Cu3PAs in No. 25 was studied in PBE, where its density of states N(E) averaged over approximately E_F ± 0.2 eV equals 0.508 states/eV per atom.

AgAu2 in No. 63 ((001) biaxial strain, ε = +1%) was studied in vdW-DF2, where its density of states N(E) averaged over approximately E_F ± 0.2 eV equals 0.272 states/eV per atom.

Au2AgBi in No. 187 (lattice fixed to that of Au2AgSn) was studied in PBEsol, where its density of states N(E) averaged over approximately E_F ± 0.2 eV equals 0.392 states/eV per atom.

Within AM05, Ta2NbCrV2C4 in No. 6 is found to have a density of states N(E) averaged over approximately E_F ± 0.2 eV of 0.570 states/eV per atom and a largest local spin magnetic moment μ_spin of 0.000 Bohr magnetons.

Within PBEsol, CoNiSi2 in No. 26 (at p = 12 GPa) is found to have a density of states N(E) averaged over approximately E_F ± 0.2 eV of 0.322 states/eV per atom.

Within PBEsol, TiZr2NbSi4 in No. 47 ((001) in-plane biaxial strain of +2.4%, no out-of-plane cell relaxation) is found to have a density of states N(E) averaged over approximately E_F ± 0.2 eV of 0.541 states/eV per atom, an energy relative to the unstrained structure of 14.86 meV per atom and a mean biaxial stress (tension positive) of 6.054 GPa.

Within r2SCAN, Au4SnBi in R3 (at 8 GPa) is found to have a density of states N(E) averaged over approximately E_F ± 0.2 eV of 0.303 states/eV per atom.

Ga4C in No. 221 was studied in PBE, where its density of states N(E) averaged over approximately E_F ± 0.2 eV equals 0.446 states/eV per atom and its total-energy difference E − E_P-43m equals 166.2 meV per atom.

ordered W0.5Mo0.5N in No. 164 (lattice fixed to that of TaMoN2) was studied in PBEsol, where its density of states N(E) averaged over approximately E_F ± 0.2 eV equals 0.451 states/eV per atom.

Within PBEsol, MnFeNi2 in No. 47 (+3.6% shear, axes [010] and [001]) (remark: not the ground state) is found to have a density of states N(E) averaged over approximately E_F ± 0.2 eV of 1.252 states/eV per atom, a Fermi-surface average of v_F of 2.230 10⁵ m/s, a spin polarization around the Fermi energy of 38.36 %, a largest local spin magnetic moment μ_spin of 2.277 Bohr magnetons, an energy relative to the unstrained structure of 6.406 meV per atom and a shear stress of 5.356 GPa.

Within LDA (VWN), Ni2Si3 in P-3m1 (on the lattice of Pt2Si3) is found to have a density of states N(E) averaged over approximately E_F ± 0.2 eV of 0.585 states/eV per atom.

SrLaFe2O6 in No. 123 was studied in PBEsol, where its density of states N(E) averaged over approximately E_F ± 0.2 eV equals 0.311 states/eV per atom, its spin polarization around the Fermi energy equals -48.30 % and its largest local spin magnetic moment μ_spin equals 2.675 Bohr magnetons.

TaCrN2 in No. 123 ((001) biaxial strain, ε = +1.5%) was studied in LDA, where its density of states N(E) averaged over approximately E_F ± 0.2 eV equals 0.450 states/eV per atom, its Fermi-surface average of v_F equals 6.143 10⁵ m/s, its spin polarization around the Fermi energy equals -1.67 % and its largest local spin magnetic moment μ_spin equals 2.166 Bohr magnetons.

Ta2WNbP4 in P3m1 was studied in r2SCAN, where its density of states N(E) averaged over approximately E_F ± 0.2 eV equals 0.283 states/eV per atom.

rock-salt HfN was studied in LDA, where its density of states N(E) averaged over approximately E_F ± 0.2 eV equals 0.285 states/eV per atom, its Fermi-surface average of v_F equals 11.56 10⁵ m/s, its G_H equals 176.8 GPa, its VRH-averaged elastic modulus E equals 444.5 GPa, its elastic stiffness constant C11 equals 685.7 GPa and its elastic stiffness constant C12 equals 115.5 GPa. As measured, it has a shear modulus of 202 GPa (cubic), a Young's modulus of 420 GPa (ceramic, 298 K, 5% porosity), a C11 of 679 GPa (295 K, neutron scattering) and a C12 of 119 GPa (295 K, neutron scattering).

VNbO4 in No. 65 was studied in PBEsol, where its density of states N(E) averaged over approximately E_F ± 0.2 eV equals 0.567 states/eV per atom, its spin polarization around the Fermi energy equals 82.43 % and its largest local spin magnetic moment μ_spin equals 1.486 Bohr magnetons.